Simulation summary

According to DFT-PBEsol, Pb7STe6 [R-3m] has a harmonic mean of the directional hole effective masses of 0.111 m_e. According to MGGAC, Ca4P2BrI [R-3m] has a calculated E_g^dir of 2.556 eV. At the DFT-PBEsol level, CdFe2Mn [P4/mmm] shows a lowest optical phonon frequency at Γ (imaginary shown as negative) of 126.9 1/cm. According to DFT-r2SCAN, Cu6Ca2P5 [I4/mmm] has an a-axis length of 3.991 Å, a c lattice constant of 24.45 Å, a density ρ of 5.255 g/cc, a mean nearest-neighbour distance of 2.432 Å, a shortest P–neighbor distance in the first coordination shell of 2.247 Å and a maximum first-shell P–neighbour separation r_max of 2.386 Å. Measurements on Cu6Ca2P5 (I4/mmm) find a = 4.017, c = 24.663 Å (tetragonal, single and double Cu-P layers, 300 K, powder XRD). According to HSE03, CoCsCl3 [P63/mmc] (+0.75% isotropic strain within the (0001) plane) has a largest atomic spin magnetic moment of 2.670 μB. As measured, unstrained CoCsCl3 (P63/mmc) has an ordered moment of 3.11 μB (single crystal, for Co, neutron diffraction). At the DFT-PBEsol level, GaZnSiN3 [Cc] shows an E_onset (α = 10 μm⁻¹) of 4.476 eV, a reflectivity at 589 nm of 17.36 %, a n at 589 nm of 2.428, an extinction coefficient κ (λ = 589 nm) of 0.000, a n at 193 nm of 2.714 and an extinction coefficient κ (λ = 193 nm) of 1.248. At the HISS level, C4H5BrClN3 [P-1] (+4.5% isotropic strain within the (001) plane) shows a calculated E_g of 4.1 eV. According to MACE-MPA-0 (machine-learned potential), GaMoTi4 [P4/mcc] (remark: without LO-TO splitting) has an ω_max(Γ) of 215 1/cm. At the EAM (force field) level, face-centered cubic Ru (under biaxial strain of +1% in the (111) plane, other dimensions fixed) shows a strain energy of 8.781 meV per atom and a half-trace of the in-plane stress tensor (compression negative) of 10.17 GPa. At the DFT-r2SCAN level, CdCs2GeO4 [I-4] shows a lowest optical phonon frequency at Γ (imaginary shown as negative) of 52.01 1/cm. At the SOGGA level, ZnNi8 [I4/mmm] (+2% [110] uniaxial strain) shows a calculated E_g of 0.0 eV. According to DFT-PBEsol, Ir21B6Sn2 [Fm-3m] (at a pressure of 5 GPa) has a near-Fermi-level density of states (DOS, window half-width ≈ 0.4 eV) of 0.648 states/eV per atom. According to PET-OMat-S (machine-learned potential), L10 PdMn (remark: not the ground state) has a ΔH_f of -0.2 eV/atom. According to DFT-r2SCAN, Rh6NdGe4 [P-6m2] (at a pressure of 16 GPa) has a cell volume per atom of 15 Å^3/atom. At the rVV10 level, C4H4GaI3N2 [P-1] shows a cell volume per atom of 19 Å^3/atom. In experiments on C4H4GaI3N2 (P-1), the volume is 19.56 Å³/atom (123 K, diffraction). At the PBEsol+DMFT level, PdPtRhCr [P4mm] (under biaxial strain of +3% in the (100) plane, other dimensions fixed) shows a maximum long-time d-shell magnetic moment in the paramagnetic phase of 2.363 μB and a maximum short-time (τ = 0) d-shell moment of 3.016 μB.